Calculated properties

According to r²SCAN, LaAgPb2Al intermetallic in #119 has a mean atomic volume of 26.5 Å³/atom. According to GGA-PBEsol, Hf2Ti2PdCu intermetallic in #65 (biaxially strained by -1.2% in the (001) plane) has a mean atomic volume of 16.8 Å³/atom. According to rSCAN, Pb3GeS2Se2 in Cmmm has a threshold energy for strong absorption (10 per micrometer) of 1.479 eV, a reflectivity at 589 nm of 51.16 %, a real part of the complex refractive index at 589 nm of 5.405, an Im(ñ) at 589 nm of 1.802, a real part of the complex refractive index at 193 nm of 0.802 and an Im(ñ) at 193 nm of 1.611. According to r²SCAN, MgIrSn2 intermetallic in #63 has a reflectivity at 589 nm of 51.24 %, a real part of the complex refractive index at 589 nm of 3.842, an Im(ñ) at 589 nm of 2.842, a real part of the complex refractive index at 193 nm of 1.370 and an Im(ñ) at 193 nm of 2.511. At the HSE level, cubic perovskite TaNaO3 shows a crystal density of 6.839 g/cm³, an average distance from each atom to its closest neighbor of 2.133 Å, an a of 3.940 Å and a ⟨d⟩ from the Na site to its 12 NNs of 2.786 Å. As measured, it has a = 3.881 Å (perovskite). As measured, TaNaO3 (perovskite type, Pnma) has a density of 7.119 g/cm³ (X-ray cell volume). At the HSE06+D3 level, C6H10Br2HgN2S4 in P-1 (at 6 GPa) shows an a of 6.877 Å, a lattice constant b of 8.383 Å, a lattice parameter c of 10.20 Å, a crystal density of 3.575 g/cm³, an average distance from each atom to its closest neighbor of 1.333 Å and a minimum distance from H to its nearest neighbors of 1.021 Å. In the lab, C6H10Br2HgN2S4 (P-1) shows a = 7.623, b = 8.951, c = 10.914 Å (293 K, X-ray diffraction, on the paper's own axes). According to HSE, the magnesium gallium oxide Mg2Ga2O5 in #194 (constrained to the Mg2In2O5 lattice) has a theoretical E_gap of 2.70 eV. According to MACE-MPA-0 (machine-learned potential), Co3Ni intermetallic in #166 has a modulus of rigidity (Hill average) of 103.9 GPa, a polycrystalline Young's modulus (Hill) of 266.6 GPa, a C11 of 369.6 GPa, a C12 of 136.8 GPa, a C13 of 111.0 GPa and a C33 of 384.8 GPa. According to SevenNet-l3i5 (machine-learned potential), Al2Ag2GeO6 in #12 has a mean atomic volume of 11.7 Å³/atom. At the MACE-MPA-0 (machine-learned potential) level, TiRuAl2 intermetallic in #216 (biaxially strained by +2.25% in the (111) plane) shows a mean atomic volume of 15.2 Å³/atom. According to r2SCAN+rVV10, the zirconium niobium carbide ZrNbC in #164 (at 5 gigapascals) has a theoretical E_gap of 0.00 eV. At the PET-OMat-S (machine-learned potential) level, Be4FeSn in F-43m shows a mean atomic volume of 10.1 Å³/atom. According to MACE-MPA-0 (machine-learned potential), Pb2Mg6Se7S in Cm has an E_f of -1.02 eV atom⁻¹. At the rVV10 level, C6Br6 in #14 shows a mean atomic volume of 20.6 Å³/atom. At the GGA-PBEsol level, the lanthanum indium sulfide LaInS2 in #166 (biaxially strained by -1.5% in the (0001) plane) shows a mean atomic volume of 27.1 Å³/atom. According to PET-OMat-S (machine-learned potential), LaPt2Ni intermetallic in #123 has a lowest zone-center optical phonon frequency (negative if imaginary) of 62.46 1/cm. At the r²SCAN level, Al2Cr4SiC in #187 (remark: doubtful) shows a net spin moment of 0.76 μB/atom. According to HSE, Ta2CrCu intermetallic in #123 has a mean atomic volume of 14.9 Å³/atom. At the TASK level, CdPo in #216 shows a theoretical E_gap of 0.48 eV. At the PET-OMat-S (machine-learned potential) level, the aluminum bismuth telluride AlBiTe in #62 (remark: doubtful: it relaxed to a cell whose proportions differ from the given one's by over 8%) shows an E_f of -0.22 eV atom⁻¹. According to HSE, Cu4Al5 in P-1 has a DOS near E_F (about ±0.2 eV) of 0.248 states/eV per atom. According to PET-OMat-S (machine-learned potential), NiW3 intermetallic in #225 (remark: without LO-TO splitting) has a highest-frequency Γ mode without LO–TO splitting of 183 1/cm. According to HSE12s, the lanthanum aluminum indium oxide La2AlInO6 in #148 (constrained to the La2ScAlO6 lattice) has a theoretical E_gap of 6.50 eV. At the PBEsol+DMFT level, MnFe3Al2 intermetallic in #65 (at 8 gigapascals) shows a theoretical E_gap of 0.00 eV.